| Formula | Space group | System | Method | Remark | Result | lab value |
|---|---|---|---|---|---|---|
| Al3As2Sb | Cm | - | PBE+D4 | - | cell volume per atom 24.8 A^3/atom | - |
| O$_{4}$SiTi | #65 | - | AM05 | - | direction-averaged hole mass m$_{h}$ (harmonic mean) 1.777 mₑ | - |
| cubic BaO$_{3}$Zr | - | R3m starting geometry | GW (G0W0 from PBE) | - | calculated direct band gap 4.789 eV | smallest direct gap 4.89 eV (cubic perovskite, UV-visible transmittance) |
| PtPdGe2 | Pmc21 | +2% uniaxial strain along [001] | DFT (PBEsol) | - | a 3.604 Å; lattice parameter b 6.111 Å; unit-cell edge length c 5.842 Å; mass per unit volume 11.53 g/cc; avg. NN distance r$_{NN}$ 2.496 Å; smallest first-neighbour distance of platinum 2.484 Å | - |
| hcp Fe | - | - | PET-OMat-S (machine-learned potential) | - | K$_{0}$ 206 GPa | Fe (bcc, Im-3m): bulk modulus 168 GPa |
| GaInSSe | - | two-dimensional (2D) nanosheet | DFT (PBE) | - | a 3.846 Å; avg. NN distance r$_{NN}$ 2.530 Å; z$_{max}$ − z$_{min}$ of the atomic positions 5.046 Å | - |
| Mo$_{3}$W$_{4}$ | #42 | (001) plane strained biaxially by -1% | DFT (PBEsol) | - | cell volume per atom 15.4 A^3/atom | - |
| Si$_{4}$TaTi | #22 | - | vdW-DF-C09 | - | calculated band gap E$_{g}$ 0.00 eV | - |
| N$_{8}$Si$_{3}$Zr$_{3}$ | #146 | (0001) plane strained biaxially by +1.2% | r2SCAN meta-GGA | - | cell volume per atom 12.0 A^3/atom | - |
| N$_{5}$TaW$_{4}$ | #87 | at 3 GPa | DFT (PBEsol) | - | a 7.078 Å; unit-cell edge length c 4.113 Å; mass per unit volume 15.89 g/cc; avg. NN distance r$_{NN}$ 2.099 Å; mean distance d$_{avg}$ of the 6 nearest atoms from the Ta site 2.098 Å | - |
| alpha-quartz O$_{2}$Si | #154 | - | DFT (PBEsol) | doubtful | direction-averaged hole mass m$_{h}$ (harmonic mean) 3.308 mₑ | - |
| 8H-CSi | - | (0001) plane strained biaxially by +1.5% | Tersoff (force field) | - | strain-induced change in total energy 8.372 meV atom⁻¹; mean biaxial stress (tension positive) 8.389 GPa | - |
| ordered W$_{0.25}$Mo$_{0.75}$ | #166 | - | DFT (PBE) | - | cell volume per atom 15.9 A^3/atom | - |
| AlAs$_{3}$GaIn | #156 | - | DFT (PBE) | - | cell volume per atom 25.8 A^3/atom | - |
| CoNiGeSi | Pmm2 | - | PET-OMat-S (machine-learned potential) | doubtful: it relaxed to a cell whose proportions differ from the given one's by over 8% | cell volume per atom 12.3 A^3/atom | - |
| MnPb$_{2}$Sr | #139 | - | DFT (PBE) | not the ground state | cell volume per atom 30.3 A^3/atom | - |
| Al$_{3}$In$_{2}$N$_{6}$Y | #8 | - | DFT-LDA | - | electron effective mass 0.23 mₑ | - |
| CdO$_{6}$Sr$_{2}$Te | #12 | - | DFT (PBE) | - | electron effective mass 0.38 mₑ | - |
| MoReS$_{4}$ | #187 | at 1 GPa | r²SCAN+rVV10 | - | D(E) averaged from about 0.2 eV below to about 0.2 eV above E$_{F}$ 0.389 states/eV per atom; spin polarisation of the electronic states near the Fermi level 58.62 %; largest single-site spin moment (m$_{max}$) 0.543 μ_B | - |
| Bi$_{2}$STe$_{2}$ | - | two-dimensional (2D) nanosheet | GLLB-SC | - | electron effective mass 0.12 mₑ | - |
| Al$_{2}$In$_{2}$N$_{3}$P | #25 | +3% strain along the [100] axis, no transverse cell relaxation | DFT-LDA | - | D(E) averaged from about 0.2 eV below to about 0.2 eV above E$_{F}$ 0.067 states/eV per atom; strain-induced change in total energy 9.140 meV atom⁻¹; axial stress under uniaxial loading (tensile positive) 6.753 GPa | - |
| ordered Ge$_{0.25}$Si$_{0.75}$ | #115 | (100) plane strained biaxially by -1% | PET-MAD-S 1.6 (machine-learned potential) | - | strain-induced change in total energy 2.392 meV atom⁻¹; mean biaxial stress (tension positive) -1.844 GPa | - |
| Al$_{6}$O$_{12}$W | #148 | - | DFT (PBEsol) | - | formation energy from the elements -2.83 eV/atom | - |
| B2 ZrRu | Pm-3m | +1.2% biaxial strain in the (001) plane | DFT (PBE) | - | cell volume per atom 17.8 A^3/atom | unstrained ZrRu (Pm-3m): volume 17.21 Å³/atom (diffraction) |
| Hg$_{6}$S$_{3}$SeTe$_{2}$ | #157 | - | revPBE+D3 | - | cell volume per atom 28.1 A^3/atom | - |
| ordered ZnSe$_{0.25}$Te$_{0.75}$ | #115 | - | WC | - | direction-averaged hole mass m$_{h}$ (harmonic mean) 0.180 mₑ | - |
| BaS$_{2}$ | #64 | - | PBEsol+D3(BJ) | doubtful: it includes the strain energy of another functional's geometry | relative energy vs. the I4/mmm polymorph -11.44 meV atom⁻¹ | - |
| InAlN2 | P3m1 | - | DFT-LDA | - | direction-averaged hole mass m$_{h}$ (harmonic mean) 0.402 mₑ | - |
| zinc blende OZn | - | (111) plane strained biaxially by +2% | RPBE | - | lowest ω$_{opt}$(Γ) (< 0 if imaginary) 321.3 cm⁻¹ | - |
| HfS$_{6}$Zr$_{2}$ | - | two-dimensional (2D) nanosheet, uniaxial strain of +3% in the sheet plane, transverse to the shortest primitive vector, no Poisson relaxation | DFT (PBE) | - | conduction band minimum below the vacuum level 5.28 eV | - |
| ordered Sb$_{2}$S$_{0.5}$Te$_{2.5}$ | #6 | - | PBE+D3(BJ) | - | cell volume per atom 30.3 A^3/atom | - |
| BeZnSe2 | I-42d | - | TASK | - | electron effective mass 0.23 mₑ | - |